Computed values

crystal  space group  case  method  remark  result  observed
Al2GeTe  No. 122  gap: HSE06, wavelength: 589, thickness: 500  r2SCAN meta-GGA  -  calculated Kane energy parameter of the lowest vertical band-to-band transition 0.01 eV  -
zinc-blende cadmium sulfide  No. 216  -  HSE06 hybrid DFT  -  calculated Eg (direct) 2.11 eV  band gap = 2.4 eV (zincblende, 300 K, direct)
Ca2MoO5  No. 1  -  HSE06 hybrid DFT  -  calculated Eg (direct) 3.54 eV; ρ_calc 3.69 g/cm^3; decomposition energy (negative if stable) 70 meV/atom  -
V5S8 (pentavanadium octasulfide)  No. 12  -  r2SCAN meta-GGA  -  heat of formation -1.20 eV per atom  -
Ca(SCN)2 (calcium thiocyanate)  No. 15  (201) surface plane  r2SCAN meta-GGA  -  surface formation energy 0.21 J/m²  -
N3SrW  No. 1  -  G0W0 with the Bethe-Salpeter equation (from r2SCAN)  -  lowest G₀W₀-BSE excitation energy at Q = 0 1.96 eV; lowest singlet exciton binding energy based on G0W0 quasiparticle energies 0.264 eV  -
In3Se6Y  No. 146  -  r2SCAN meta-GGA  -  ρ_calc 5.65 g/cm^3; decomposition energy (negative if stable) 68 meV/atom; cohesive energy per atom 3.65 eV per atom  -
Ga2Hg3S6  No. 146  -  r2SCAN+rVV10, quasi-harmonic to first order  -  average linear CTE at 300 K (r2SCAN) 8.2 10⁻⁶/K; linear thermal expansivity α averaged from 300 K to 1000 K using the r2SCAN meta-GGA 8.9 10⁻⁶/K; mode-averaged Grüneisen parameter at 300 K calculated with the r²SCAN functional 0.63; r2SCAN thermal pressure coefficient at 300 K 1.00 MPa/K  -
NiO6TeTi  No. 102  -  r2SCAN+U  not an altermagnet  spin polarisation of the current along its most favourable direction 0.00 %; maximum altermagnetic spin splitting 0.00 eV; mean altermagnetic band splitting 0.000 eV  -
Co4TaTi5  No. 123  -  r2SCAN meta-GGA  -  shear modulus μ 79 GPa; Young's modulus of elasticity 202 GPa  -
O6SnTi2  No. 14  -  r2SCAN meta-GGA  -  ρ_calc 5.21 g/cm^3; decomposition energy (negative if stable) 38 meV/atom; cohesive energy per atom 6.10 eV per atom  -
O9V4  No. 62  -  r2SCAN meta-GGA  -  calculated electronic band gap 0.00 eV  -
rock-salt scandium antimonide  -  -  HSE06 with spin-orbit coupling  -  calculated electronic band gap 0.00 eV  -
LaOPZn  No. 129  -  HSE06 hybrid DFT  -  heat of formation -2.01 eV per atom  -
Ti2In  P-3m1  -  r2SCAN meta-GGA  -  ρ_calc 6.24 g/cm^3; decomposition energy (negative if stable) 11 meV/atom; cohesive energy per atom 4.14 eV per atom; Fermi-level density of states 0.57 per eV per atom  -
Co5Mn  No. 189  -  r2SCAN meta-GGA  -  average volume per atom 11.2 Å3/atom  -
CaLaCrVO6  Pc  -  HSE06 hybrid DFT  -  bulk modulus calculated with the HSE06 hybrid functional 193.6 GPa; shear modulus (HSE06) 102 GPa; Young's modulus calculated with HSE06 260 GPa  -
Sr2NiWO6 (strontium nickel tungstate)  No. 87  -  HSE06 hybrid DFT  -  calculated electronic band gap 4.31 eV  band gap = 3.17 eV (powder, diffuse reflectance)
CsAlO2 (cesium aluminate)  No. 227  (331) surface plane  r2SCAN meta-GGA  -  surface formation energy 1.13 J/m²  -
CdAlSbTe  R3m  -  AFQMC on cohesion (against r2SCAN)  -  change in cohesive energy on going from DFT to auxiliary-field QMC 0.11 eV per atom  -
AsSe2  No. 4  -  HSE06 hybrid DFT  -  calculated Eg (direct) 1.44 eV  -
OsGe2  C2/m  (111) surface  r2SCAN meta-GGA  -  surface formation energy 1.46 J/m²  -
FeO6Sb2  No. 136  -  r2SCAN meta-GGA  the magnetic order is undecided  site magnetic moment (max.) 3.54 μ_B; μ_0M_s 0.47 T; modulus of the electron spin polarization P(EF) 85 %; magnetic energy difference ΔE = E_other − EFM (lowest-energy other order) 3 meV per magnetic atom  -
LiOTlY2  No. 123  -  r2SCAN meta-GGA  -  ρ_calc 6.93 g/cm^3; decomposition energy (negative if stable) -18 meV/atom; cohesive energy per atom 4.51 eV per atom; Fermi-level density of states 0.20 per eV per atom  -